Within PBEsol+D3(BJ), Al3InO6 (R3, rhombohedral) (remark: doubtful: it includes the strain energy of another functional's geometry) is found to have an energy of formation of -2.8 eV/atom.

LaPtGe (I41md) was studied in PBE, where its lattice constant a equals 4.303 Å, its lattice constant c equals 15.12 Å, its density equals 9.646 g/cm³, its mean distance to the nearest neighbour equals 2.757 Å and its shortest distance between two atoms equals 2.498 Å. In the lab, LaPtGe (I41md) shows a = 4.266, c = 14.965 Å (tetragonal LaPtSi-type, ordered ternary variant of alpha-ThSi2, 300 K, powder XRD).

Mn substituting for Ti in HfTiSi2 (Pmc21) (1 in 8) was studied in PBE, where its lattice constant a equals 3.715 Å, its lattice constant b equals 5.133 Å, its lattice constant c equals 6.747 Å, its mean distance from the doped site to its 7 nearest neighbours equals 2.671 Å and its change in volume per atom equals -0.372 %.

Within PET-OMAD-S (machine-learned potential), a (110)-oriented CaF2-type CoSi2 surface (3.8 Å film) is found to have a surface energy of 1.9 J/m2.

Within LDA, Be2BrCl3 (Cm, monoclinic) is found to have a hole mass (harmonic mean over directions) of 3.413 m_e.

Within LDA, a 2D slab of CrI3 (P3112, trigonal) (2 layers) is found to have a largest spin moment on one atom of 3.359 μB.

Ge7C (C2/m, monoclinic) was studied in GFN1-xTB (tight binding), where its density of states within about 0.4 eV of the Fermi level equals 0.105 states/eV per atom.

A (100)-oriented film of Ni3Pt2Co (about 13 Å thick (on the ordered crystal's own axes)) was studied in PBE+rVV10L, where its density of states within about 0.2 eV of the Fermi level equals 1.392 states/eV per atom, its spin polarisation near the Fermi level equals -69.64 % and its largest spin moment on one atom equals 1.971 μB.

TaScO4 (C2/c, monoclinic) was studied in HSE03, where its theoretical band gap equals 5.1 eV.

Within PBEsol, MoW2Si5Ge (P1, triclinic) (remark: doubtful: it includes the strain energy of another functional's geometry) is found to have an energy of mixing from W2MoSi6 and W2MoGe6 in the C222 structure of 15.60 meV/atom.

The (11-20) surface of Al4P2AsSb (R3m) (6.1 Å film) was studied in HSE06 (remark: doubtful: the step to a band edge, which was taken from another method's bands, may not hold here), where its electron affinity equals 4.9 eV.

Fe substituting for Co (site 2 of 2) in Co3NiSi8 (Fmmm) (1 in 6) was studied in RPBE, where its density of states within about 0.4 eV of the Fermi level equals 0.329 states/eV per atom.

Within PW91, Cu5Ni (C2/m, monoclinic) is found to have a density of states within about 0.2 eV of the Fermi level of 0.413 states/eV per atom.

A substitutional lead impurity at the silver site (PbAg) in AgLi4F5 (R-3m, rhombohedral) (1 in 4) was studied in PBE (remark: doubtful: the moment doesn't fit the electron count, so bands are partly filled on this k-mesh), where its net spin moment of the cell equals 0.798 μB and its largest spin moment on one atom equals 0.091 μB.

ScAlO3 (R3c) was studied in PBEsol (remark: doubtful), where its mean electron mass equals 2.86 m_e.

Within PBE, a (11-20)-oriented Tl2CO surface (P3m1, trigonal) (3.8 Å film) is found to have an ionization energy of 5.2 eV.

a (010)-oriented Ta3CN2 surface (Amm2, orthorhombic) (18.5 Å film) was studied in PBEsol, where its work function equals 4.5 eV.

A neutral Te vacancy (site 3 of 5) in MgCd3HgTe5 (Imm2) (30-atom cell, from the pure elements) was studied in PBE, where its defect formation energy equals 2.8 eV.

Zn2Ge2As3P (C2) was studied in r2SCAN, where its energy of formation equals -0.2 eV/atom.

Within LDA, a neutral niobium vacancy (VNb) (site 4 of 4) in Nb4Ta2C3 (Cm, monoclinic) (27-atom cell) is found to have a density of states within about 0.4 eV of the Fermi level of 0.487 states/eV per atom.

A 2D slab of orthorhombic CrI2 (4 layers) was studied in LDA (remark: doubtful), where its cleavage energy equals 0.2 J/m2.

A 2D slab of TlLuAsCl (R3m, rhombohedral) (4 layers) was studied in PBE+D3(BJ), where its mean distance to the nearest neighbour equals 2.818 Å, its height between the outermost atoms equals 29.31 Å and its mean spacing of the layers equals 8.117 Å.

Within LDA (VWN)+SOC, a 2D slab of 1T-TiSe2 (1 layer) is found to have a density of states within about 0.2 eV of the Fermi level of 0.325 states/eV per atom.

Within vdW-DF-C09, a neutral S vacancy in Zn2STe (P3m1) (36-atom cell) is found to have a theoretical widest gap near the Fermi level of 0.694 eV and a theoretical gap between filled and empty levels of 0.694 eV. When undoped ZnS0.5Te0.5 (alloy) is measured, the band gap is 2.36 eV.

a (110)-oriented BC2N surface (P2221, orthorhombic) (7.7 Å film) was studied in MACE-MPA-0 (machine-learned potential), where its surface energy equals 1.9 J/m2.

A 2D slab of 2H-WTe2 (P63/mmc, hexagonal) (2 layers) was studied in PBE+rVV10L, where its cleavage energy equals 0.4 J/m2.

Within PBEsol, a (001)-oriented MnFe2 surface (I4/mmm, tetragonal) (10.6 Å film) (remark: doubtful) is found to have a net moment of 0.8 μB/atom.

Within HSE06@PBE, a sheet of β-GaSe (P63/mmc) (3 layers) is found to have an ionization energy of 5.7 eV. Experiment gives GaSe (P-6m2) an ionisation energy of 5.4 eV (ultraviolet photoemission in ultrahigh vacuum).

Within PBEsol, Pt3Mg2O8 (R-3m, rhombohedral) is found to have an elastic constant C13 of 85.90 GPa, an elastic constant C33 of 222.8 GPa, an elastic constant C44 of 18.74 GPa, a Poisson's ratio (Hill average) of 0.361, a longitudinal speed of sound in a polycrystal of 4.888 km/s and a transverse speed of sound in a polycrystal of 2.277 km/s.

A substitutional antimony impurity at the zinc site (SbZn) in ZnMg2O3 (P-3m1, trigonal) (1 in 6) was studied in r2SCAN, where its lattice constant a equals 3.453 Å, its lattice constant c equals 13.66 Å, its mean distance from the doped site to its 5 nearest neighbours equals 2.299 Å and its change in volume per atom equals 5.956 %.

The (110) surface of LiCoO2 (P4/mmm) (4.2 Å film) was studied in PBE, where its mean distance to the nearest neighbour equals 1.899 Å, its distance between the film's outermost nuclei equals 2.540 Å and its shortest distance between two atoms equals 1.899 Å.

a (110)-oriented LiInO surface (P4/mmm, tetragonal) (4.1 Å film) was studied in MACE-MPA-0 (machine-learned potential), where its surface energy equals 0.7 J/m2.